First-principles data

formula & space group & theory & V/N [Å3/atom] & expt. \\
\hline
orthorhombic titanium(IV) oxide (TiO2) & No. 62 & DFT-PBEsol & 16.5 & TiO2 (P42/mnm): volume = 10.39 Å³/atom (300 K, diffraction) \\
monoclinic In3AlGaN5 & No. 8 & vdW-DF-C09 & 13.8 & - \\
orthorhombic NaLaSn2O6 & No. 38 & SevenNet-l3i5 (machine-learned potential) & 13.6 & - \\
rhombohedral Ga2Al2Sb3As & No. 160 & PET-OMAD-S (machine-learned potential) & 27.4 & - \\
cubic Ti12AlIn3N4 & No. 229 & DFT-PBE & 14.6 & - \\
tetragonal germanium monoarsenide & - & PET-MAD-S 1.6 (machine-learned potential) & 20.4 & - \\
Sr2PbO4-type dicadmium stannate & - & MACE-MPA-0 (machine-learned potential) & 13.2 & volume = 12.51 Å³/atom (diffraction) \\
Ca3NAs & Pm-3m & DFT-r2SCAN & 21.5 & Ca3NAs (Pnma): volume = 21.59 Å³/atom (diffraction) \\
K2NaAlAs2 & Ibam & CHGNet 0.3.0 (machine-learned potential) & 29.4 & - \\
ilmenite-type nickel titanium trioxide & - & rigid-ion Morse (force field) & 10.4 & volume = 10.11 Å³/atom (diffraction) \\
trigonal YAl2N3 & No. 164 & DFT-PBE & 10.6 & - \\
monoclinic In5Ga3P3Sb5 & No. 6 & DFT-PBEsol & 28.7 & - \\